Calculated properties

IrRu (space group #123) / revPBE / mean atomic volume: 14.2 Å^3/atom
NbTiGe$_4$ (space group #22), under 5 GPa pressure / SCAN / mean atomic volume: 15.4 Å^3/atom
Co3RhAl4 (space group Im-3m), -0.75% biaxial strain in the (110) plane / PBE / mean atomic volume: 12.0 Å^3/atom
NbTaC$_2$ (space group #187), +1.6% (0001) biaxial strain / PET-OMat-S (machine-learned potential) / mean atomic volume: 13.6 Å^3/atom
AlInAsN (space group #25), -1.5% (001) biaxial strain / PET-OMAD-S (machine-learned potential) (remark: doubtful: it relaxed to a cell whose proportions differ from the given one's by over 8%) / mean atomic volume: 18.0 Å^3/atom
YLaO$_3$ (space group #156), +2.4% (0001) biaxial strain / PBE / mean atomic volume: 15.5 Å^3/atom
Zr2CSi (space group Pmmn) / r2SCAN / mean atomic volume: 16.3 Å^3/atom
SnCu$_2$GeO$_6$ (space group #146) / SevenNet-l3i5 (machine-learned potential) / mean atomic volume: 10.9 Å^3/atom
NdLaH$_6$ (space group #166), +1.5% (0001) biaxial strain / LDA / mean atomic volume: 9.9 Å^3/atom
SnSi$_3$CGe$_3$ (space group #38), -1% axial strain in the [010] direction / PBEsol / mean atomic volume: 18.3 Å^3/atom
SnSi$_2$O$_6$ (space group #5), +2.4% (100) biaxial strain / SevenNet-l3i5 (machine-learned potential) / mean atomic volume: 15.2 Å^3/atom
TiSSe (space group P3m1) / PBE+D3(BJ) / mean atomic volume: 19.4 Å^3/atom
Pb$_3$Sr (space group #221), +2% (111) biaxial strain / PET-OMAD-S (machine-learned potential) / mean atomic volume: 31.0 Å^3/atom [experimental value: unstrained Pb3Sr (P4/mmm): volume = 30.84 Å³/atom (diffraction)]
SnTiBa$_2$O$_6$ (space group #123) / PBEsol / mean atomic volume: 13.4 Å^3/atom
Bi$_2$Sn$_2$Ni$_3$ (space group #8), under 3 GPa pressure / MACE-MPA-0 (machine-learned potential) / mean atomic volume: 19.2 Å^3/atom
NiCo$_4$Fe$_5$ (space group #123) / EAM (force field) / mean atomic volume: 11.4 Å^3/atom
TaNb3N4 (space group P-6m2), +1.5% biaxial strain in the (10-10) plane / LDA / mean atomic volume: 10.5 Å^3/atom
ZnMgGeO$_4$ (space group #24), +2.4% axial strain in the [010] direction / PBE / mean atomic volume: 12.6 Å^3/atom
Zr3PtNi2Ga3 (space group P-62c) / PBE / mean atomic volume: 16.6 Å^3/atom
HS (space group #92) / r2SCAN+D3(BJ) / mean atomic volume: 15.8 Å^3/atom
CSi$_2$N$_4$ (space group #11), -1% axial strain in the [010] direction / MACE-MPA-0 (machine-learned potential) / mean atomic volume: 9.1 Å^3/atom
TiPbO$_2$Te (space group #123) / LDA / mean atomic volume: 17.6 Å^3/atom
Sn$_3$Cd$_3$SSe$_5$ (space group #156) / PBE+D3 / mean atomic volume: 31.9 Å^3/atom
Zr$_2$Hf$_4$C$_3$N$_3$ (space group #8), +2.4% (010) biaxial strain / r2SCAN / mean atomic volume: 12.7 Å^3/atom
Al$_4$P$_3$As (space group #8) / PET-OMAD-S (machine-learned potential) / mean atomic volume: 21.0 Å^3/atom
CuSbSe$_2$ (space group #166) / SevenNet-0 (machine-learned potential) / mean atomic volume: 21.8 Å^3/atom
Co$_3$GeSi$_2$ (space group #65), +2% (010) biaxial strain / PET-OMat-S (machine-learned potential) / mean atomic volume: 11.5 Å^3/atom
MoNb (space group #35), -1.5% (001) biaxial strain / PBEsol / mean atomic volume: 16.1 Å^3/atom
Ba$_4$P$_2$FCl (space group #12), +0.5% (010) biaxial strain / PBE+D4 / mean atomic volume: 33.2 Å^3/atom
SnSSe (space group #8), -1% axial strain in the [010] direction / PBE+D3(BJ) / mean atomic volume: 24.0 Å^3/atom
SnZnO$_3$ (space group #161) / PBEsol / mean atomic volume: 11.6 Å^3/atom
Ta3NbRu4 (space group I4/mmm), at 12 GPa / SevenNet-l3i5 (machine-learned potential) / mean atomic volume: 15.4 Å^3/atom